Simulation summary

Task: estimate the GGA-PBEsol result for rhombohedral ordered Sc₀.₅In₀.₅N (R3̄m) (shear strain of +3.6% between the [0001] and [11̄00] directions).
Answer: shear modulus (Hill average) 110.0 GPa, Young's modulus (Hill average) 277.9 GPa, energy relative to the unstrained cell 4.050 meV/atom, shear stress 3.041 GPa and Poisson's ratio (Hill average) 0.263

Q: What does GGA-PBEsol give for zinc-blende ZnS (F-43m) (+6.75% shear strain between [001] and [110])?
A: The shear modulus (Hill average) is 34.40 GPa, the Young's modulus (Hill average) is 90.13 GPa, the energy relative to the unstrained cell is 13.22 meV/atom, the shear stress is 3.267 GPa and the Poisson's ratio (Hill average) is 0.310.
Measurements on unstrained ZnS (F-43m) find a shear modulus of 30.9 GPa (isotropic average of measured elastic constants) and a Young's modulus of 74.5 GPa (Cleartran). Measurements on unstrained ZnS (sphalerite, F-43m) find a Poisson's ratio of 0.31.

Q: What does PET-OMAD-S (machine-learned potential) give for cubic ordered LaAs₀.₇₅P₀.₂₅ (Pm3̄m)?
A: The shear modulus (Hill average) is 17.19 GPa, the Young's modulus (Hill average) is 48.28 GPa, the highest zone-centre vibration of the computed cell is 142.9 cm⁻¹, the energy of mixing from LaP and LaAs in the Fm-3m structure is 2.410 meV/atom, the Poisson's ratio (Hill average) is 0.404 and the longitudinal speed of sound in a polycrystal is 4.249 km/s.

Task: estimate the PET-OMAD-S (machine-learned potential) result for PdCdF6 (R-3).
Answer: shear modulus (Hill average) 16.18 GPa, Young's modulus (Hill average) 40.78 GPa, elastic constant C11 43.54 GPa, elastic constant C12 8.02 GPa, elastic constant C13 28.06 GPa and elastic constant C33 63.66 GPa

Q: What does PET-OMAD-S (machine-learned potential) give for rock-salt ZrN (Fm3̄m)?
A: The shear modulus (Hill average) is 134.1 GPa, the Young's modulus (Hill average) is 339.1 GPa, the elastic constant C11 is 530.4 GPa, the elastic constant C12 is 94.75 GPa, the elastic constant C44 is 95.86 GPa and the highest zone-centre vibration of the computed cell is 501.6 cm⁻¹.
As measured, it has a shear modulus of 157 GPa (cubic rocksalt), a Young's modulus of 510 GPa (fcc), a C11 of 471 GPa (295 K, neutron scattering), a C12 of 88 GPa (rock salt) and a C44 of 138 GPa (295 K, neutron scattering).

Q: What does GGA-PBEsol give for rhombohedral GeC (R3̄m) ((0001) in-plane biaxial strain of -1.2%)?
A: The shear modulus (Hill average) is 136.8 GPa, the Young's modulus (Hill average) is 327.3 GPa, the elastic constant C11 is 414.1 GPa, the elastic constant C12 is 88.30 GPa and the elastic constant C13 is 43.53 GPa.

Task: estimate the DFT-LDA result for Pb4TeSe3 (Pm-3m).
Answer: shear modulus (Hill average) 30.57 GPa, Young's modulus (Hill average) 77.45 GPa, energy of mixing from PbSe and PbTe in the Fm-3m structure 26.26 meV/atom, Poisson's ratio (Hill average) 0.267, longitudinal speed of sound in a polycrystal 3.380 km/s and transverse speed of sound in a polycrystal 1.907 km/s

Q: What does PET-OMat-S+D3(BJ) (machine-learned potential) give for tetragonal HgZn₂SeTe₂ (I4̄m2)?
A: The shear modulus (Hill average) is 19.66 GPa, the Young's modulus (Hill average) is 52.01 GPa, the elastic constant C11 is 80.63 GPa, the elastic constant C12 is 24.94 GPa, the elastic constant C13 is 40.74 GPa and the elastic constant C33 is 65.70 GPa.